Calculated properties

[rVV10] GeBi4STe6 [P-3m1, #164]: reciprocal of the direction-averaged inverse hole effective mass = 0.118 m0, polycrystalline shear modulus in the Voigt-Reuss-Hill approximation = 21.35 GPa, VRH-averaged elastic modulus E = 53.45 GPa, second-order elastic constant C11 = 74.33 GPa, second-order elastic constant C12 = 19.58 GPa
[PBEsol] TaW2Si2C5 [P3m1, #156]: DOS within ~0.2 eV of E_F = 0.312 states/eV per atom
[PBEsol] InSb2GaAlAs5 [Cm, #8]: avg. distance from In to its 4 NNs = 2.657 Å, avg. distance from Sb to its 4 NNs = 2.781 Å
[PET-OMat-S (machine-learned potential)] InLa2CaN [P4/mmm, #123]: polycrystalline shear modulus in the Voigt-Reuss-Hill approximation = 41.14 GPa, VRH-averaged elastic modulus E = 100.1 GPa, second-order elastic constant C11 = 118.7 GPa, second-order elastic constant C12 = 30.93 GPa, second-order elastic constant C13 = 34.31 GPa, second-order elastic constant C33 = 95.28 GPa
[HSE06] Zr4CN3 [I4/mmm, #139]: computed VBM–CBM gap = 0.00 eV
[PBEsol] Cs3At2IBr3Cl3 [Cm, #8]: polycrystalline shear modulus in the Voigt-Reuss-Hill approximation = 5.10 GPa, VRH-averaged elastic modulus E = 13.22 GPa, Poisson's ratio ν_H in the Hill approximation = 0.295, longitudinal sound speed in the polycrystalline material = 1.916 km/s, speed of sound (shear waves, polycrystal) = 1.033 km/s
[PBEsol] GeSi7 [Pmm2]: softest optical mode frequency at q = 0 (negative if unstable) = 106.5 1/cm, orientation-averaged phonon thermal conductivity at room temperature = 51.30 W/mK, average κ_L at room temperature (isotopically pure) = 55.62 W/mK
[PBEsol] gadolinium scandate [Pnma, #62]: volume = 12.3 Å³/atom; vs observed: volume 12.47 Å³/atom (diffraction)